First-principles data

La4Se3O4 in Amm2, -0.8% biaxial strain in the (010) plane
functional: PET-MAD-S 1.6 (machine-learned potential)
mean atomic volume: 21 A^3/atom
lab value: unstrained La4Se3O4 (Amm2): volume 21.19 Å³/atom (diffraction)